First-principles data

In the lab, C4H6N2O4 (P-1) shows a = 5.503, b = 7.058, c = 8.272 Å (single crystal, 150 K, single-crystal X-ray diffraction, on the paper's own axes). triclinic C4H6N2O4 [No. 2] was studied in r2SCAN+D3(BJ), where its unit-cell edge length a equals 5.457 angstrom, its b equals 7.020 angstrom, its cell length c equals 8.114 angstrom, its ρ equals 1.743 g cm⁻³, its mean nearest-neighbour (NN) spacing equals 1.130 angstrom and its distance from carbon to the closest atom in its first coordination shell equals 1.084 angstrom. C16H10ZnN4O2 [P-1] was studied in r2SCAN+D3(BJ), where its unit-cell edge length a equals 3.759 angstrom, its b equals 8.431 angstrom, its cell length c equals 10.41 angstrom, its ρ equals 1.841 g cm⁻³, its mean nearest-neighbour (NN) spacing equals 1.196 angstrom and its distance from carbon to the closest atom in its first coordination shell equals 1.081 angstrom. Mn3Fe2Co [Cm] was studied in DFT-PBEsol, where its unit-cell edge length a equals 8.821 angstrom, its b equals 2.756 angstrom, its cell length c equals 5.560 angstrom, its ρ equals 8.682 g cm⁻³, its mean nearest-neighbour (NN) spacing equals 2.384 angstrom and its ∠(a, c) of the conventional cell equals 108.3 deg. orthorhombic SrAu2GeO4 [No. 23] (-1% uniaxial strain along [010]) was studied in hybrid DFT (HSE06), where its unit-cell edge length a equals 5.722 angstrom, its b equals 6.551 angstrom, its cell length c equals 7.218 angstrom, its ρ equals 7.587 g cm⁻³, its mean nearest-neighbour (NN) spacing equals 1.940 angstrom and its distance from gold to the closest atom in its first coordination shell equals 2.056 angstrom. hexagonal RbTe [No. 189] (at 2 GPa) was studied in hybrid DFT (HSE06), where its unit-cell edge length a equals 9.700 angstrom, its cell length c equals 6.296 angstrom, its ρ equals 4.138 g cm⁻³, its mean nearest-neighbour (NN) spacing equals 3.186 angstrom, its distance from rubidium to the closest atom in its first coordination shell equals 3.572 angstrom and its distance from Rb to its farthest first-shell neighbor equals 3.634 angstrom. Experimentally, C9H3BCl4F2N2 (P-1) has a = 7.629, b = 8.181, c = 11.203 Å (single crystal, 90 K, single-crystal X-ray diffraction, on the paper's own axes). triclinic C9H3BCl4F2N2 [No. 2] was studied in r2SCAN+D3(BJ), where its unit-cell edge length a equals 7.588 angstrom, its b equals 8.143 angstrom, its cell length c equals 11.15 angstrom, its ρ equals 1.915 g cm⁻³, its mean nearest-neighbour (NN) spacing equals 1.351 angstrom and its distance from nitrogen to the closest atom in its first coordination shell equals 1.339 angstrom. Within DFT-PBEsol, cubic Mo15Co [No. 221] (+0.75% uniaxial strain along [111]) is found to have a unit-cell edge length a of 6.231 angstrom, a ρ of 10.28 g cm⁻³, a mean nearest-neighbour (NN) spacing of 2.692 angstrom, a distance from cobalt to the closest atom in its first coordination shell of 2.693 angstrom, a distance from Co to its farthest first-shell neighbor of 2.717 angstrom and a strain averaged over the two transverse directions of -0.242 %. triclinic CoMn2NbO6 [No. 1] was studied in DFT-PBEsol, where its unit-cell edge length a equals 4.974 angstrom, its b equals 5.062 angstrom, its cell length c equals 5.441 angstrom, its ρ equals 5.692 g cm⁻³ and its mean nearest-neighbour (NN) spacing equals 1.925 angstrom. orthorhombic Ag2SnSe2Te [No. 36] (at 0.5 GPa) was studied in hybrid DFT (HSE06), where its unit-cell edge length a equals 12.89 angstrom, its b equals 7.614 angstrom, its cell length c equals 7.250 angstrom, its ρ equals 5.786 g cm⁻³, its mean nearest-neighbour (NN) spacing equals 2.600 angstrom and its distance from silver to the closest atom in its first coordination shell equals 2.645 angstrom. Within DFT (r2SCAN), Cr3Pd7 [C2/m] (no spin) is found to have a unit-cell edge length a of 13.89 angstrom, a b of 3.732 angstrom, a cell length c of 5.467 angstrom, a ρ of 10.73 g cm⁻³ and a mean nearest-neighbour (NN) spacing of 2.552 angstrom. tetragonal Ta3Ni4 [No. 139] (+1.6% biaxial strain in the (110) plane) was studied in DFT (r2SCAN), where its unit-cell edge length a equals 3.149 angstrom, its cell length c equals 19.69 angstrom, its ρ equals 13.23 g cm⁻³, its mean nearest-neighbour (NN) spacing equals 2.561 angstrom, its distance from tantalum to the closest atom in its first coordination shell equals 2.560 angstrom and its distance from Ta to its farthest first-shell neighbor equals 3.198 angstrom. Within DFT (r2SCAN), orthorhombic In3GaP4 [No. 38] is found to have a unit-cell edge length a of 4.094 angstrom, a b of 8.193 angstrom, a cell length c of 11.60 angstrom, a ρ of 4.594 g cm⁻³, a mean nearest-neighbour (NN) spacing of 2.461 angstrom and a distance from phosphorus to the closest atom in its first coordination shell of 2.397 angstrom. orthorhombic CeFeSi2 [No. 63] was studied in DFT (r2SCAN), where its unit-cell edge length a equals 4.039 angstrom, its b equals 16.63 angstrom, its cell length c equals 3.993 angstrom, its ρ equals 6.245 g cm⁻³ and its mean nearest-neighbour (NN) spacing equals 2.469 angstrom. Sc2S2Te [Immm] (+3% biaxial strain in the (001) plane) was studied in hybrid DFT (HSE06), where its unit-cell edge length a equals 4.024 angstrom, its b equals 5.244 angstrom, its cell length c equals 12.35 angstrom, its ρ equals 3.589 g cm⁻³, its mean nearest-neighbour (NN) spacing equals 2.647 angstrom and its distance from tellurium to the closest atom in its first coordination shell equals 2.926 angstrom. In the lab, LuTaO4 (P2/c) shows a = 5.237, b = 5.424, c = 5.058 Å (M'-type fergusonite, P2/a, ceramic, P2/a setting, powder XRD, on the paper's own axes). In the lab, LuTaO4 (phase not stated) shows a density of 9.75 g/cm³. Within DFT (r2SCAN), M'-LuTaO4 [No. 13] is found to have a unit-cell edge length a of 5.068 angstrom, a b of 5.423 angstrom, a cell length c of 5.251 angstrom, a ρ of 9.719 g cm⁻³, a mean nearest-neighbour (NN) spacing of 1.972 angstrom and a ∠(a, c) of the conventional cell of 96.13 deg. Ga3Al5As8 [Cm] was studied in DFT (r2SCAN), where its unit-cell edge length a equals 13.90 angstrom, its b equals 8.024 angstrom, its cell length c equals 6.949 angstrom, its ρ equals 4.289 g cm⁻³, its mean nearest-neighbour (NN) spacing equals 2.455 angstrom and its ∠(a, c) of the conventional cell equals 109.5 deg.